We ran MACE-MPA-0 (machine-learned potential) on VPtNi [Imm2, orthorhombic] (remark: without LO-TO splitting) and found that its highest-frequency Γ mode without LO–TO splitting is 220 cm⁻¹.

We ran PBE+D3(BJ) on BiSbI6 [R3] (remark: without LO-TO splitting) and found that its highest-frequency Γ mode without LO–TO splitting is 151 cm⁻¹.

We ran SevenNet-l3i5 (machine-learned potential) on CoAuPb4 [I422, tetragonal] (remark: without LO-TO splitting) and found that its highest-frequency Γ mode without LO–TO splitting is 101 cm⁻¹.

When CoNi2Cu3 [Pmmm, orthorhombic] is calculated with EAM (force field) (remark: without LO-TO splitting), the highest-frequency Γ mode without LO–TO splitting is 301 cm⁻¹.

When CoCu3 [Pm-3m, cubic] is calculated with DFT (PBEsol) (remark: without LO-TO splitting), the highest-frequency Γ mode without LO–TO splitting is 265 cm⁻¹.

We ran PET-MAD-S 1.6 (machine-learned potential) on ordered Hf0.5Ti0.5Si2 [Amm2, orthorhombic] (remark: without LO-TO splitting) and found that its highest-frequency Γ mode without LO–TO splitting is 459 cm⁻¹.

When ordered Ta0.5Nb0.5N [P-6m2, hexagonal] is calculated with DFT (PBEsol) (remark: without LO-TO splitting), the highest-frequency Γ mode without LO–TO splitting is 664 cm⁻¹.

When Ni3Au2 [R-3m, rhombohedral] is calculated with EAM (force field) (remark: without LO-TO splitting), the highest-frequency Γ mode without LO–TO splitting is 246 cm⁻¹.

We ran MACE-MPA-0+D3(BJ) (machine-learned potential) on BiSbSe2Te [R3m, rhombohedral] (remark: without LO-TO splitting) and found that its highest-frequency Γ mode without LO–TO splitting is 189 cm⁻¹. Experimentally, it has a highest zone-centre phonon of 186.6 cm⁻¹ (5 K, polarised Raman scattering).

When Zn4S3Te [P3m1] is calculated with Stillinger-Weber (force field) (remark: without LO-TO splitting), the highest-frequency Γ mode without LO–TO splitting is 449 cm⁻¹.

When Ni2ZnGa [P4/mmm, tetragonal] is calculated with SevenNet-0 (machine-learned potential) (remark: doubtful: it relaxed to a cell whose proportions differ from the given one's by over 8%; without LO-TO splitting), the highest-frequency Γ mode without LO–TO splitting is 212 cm⁻¹.

We ran MACE-MPA-0 (machine-learned potential) on Pd4Au3Ag2In3 [Imm2, orthorhombic] (remark: without LO-TO splitting) and found that its highest-frequency Γ mode without LO–TO splitting is 151 cm⁻¹.

We ran DFT (PBEsol) on SrCaPCl [P4/mmm, tetragonal] (remark: without LO-TO splitting) and found that its highest-frequency Γ mode without LO–TO splitting is 250 cm⁻¹.

When NbSi3C4 [R3m, rhombohedral] is calculated with DFT (PBEsol) (remark: without LO-TO splitting), the highest-frequency Γ mode without LO–TO splitting is 820 cm⁻¹.

When Hg2As3I [C2/c, monoclinic] is calculated with DFT (PBEsol) (remark: without LO-TO splitting), the highest-frequency Γ mode without LO–TO splitting is 252 cm⁻¹.

When CoPt2Ni [Pmmm] is calculated with PET-OMat-S (machine-learned potential) (remark: without LO-TO splitting), the highest-frequency Γ mode without LO–TO splitting is 225 cm⁻¹.

We ran DFT (PBE) on PtAgCu3 [R3m, rhombohedral] (remark: without LO-TO splitting) and found that its highest-frequency Γ mode without LO–TO splitting is 238 cm⁻¹.

We ran PET-OMat-S+D3(BJ) (machine-learned potential) on Bi2Sb2SeTe5 [Pm, monoclinic] (remark: without LO-TO splitting) and found that its highest-frequency Γ mode without LO–TO splitting is 165 cm⁻¹.

We ran PET-OMat-S+D3(BJ) (machine-learned potential) on PbTiCl3I3 [P3] (remark: without LO-TO splitting) and found that its highest-frequency Γ mode without LO–TO splitting is 326 cm⁻¹.

We ran PET-OMAD-S (machine-learned potential) on Ta2NbGe6 [C222, orthorhombic] (remark: without LO-TO splitting) and found that its highest-frequency Γ mode without LO–TO splitting is 255 cm⁻¹.

When Pt3Au2Cu [C2/m, monoclinic] is calculated with PET-MAD-S 1.6 (machine-learned potential) (remark: without LO-TO splitting), the highest-frequency Γ mode without LO–TO splitting is 197 cm⁻¹.

We ran MACE-MPA-0 (machine-learned potential) on CaFeCoAs2 [I-4m2, tetragonal] (remark: doubtful: it relaxed to a cell whose proportions differ from the given one's by over 8%; without LO-TO splitting) and found that its highest-frequency Γ mode without LO–TO splitting is 272 cm⁻¹.

When ordered IrGe0.5Si0.5 [P2_1, monoclinic] is calculated with DFT (PBE) (remark: without LO-TO splitting), the highest-frequency Γ mode without LO–TO splitting is 306 cm⁻¹.

We ran PET-MAD-S 1.6 (machine-learned potential) on Hf2Zr2AuCu [C2/m] (remark: without LO-TO splitting) and found that its highest-frequency Γ mode without LO–TO splitting is 214 cm⁻¹.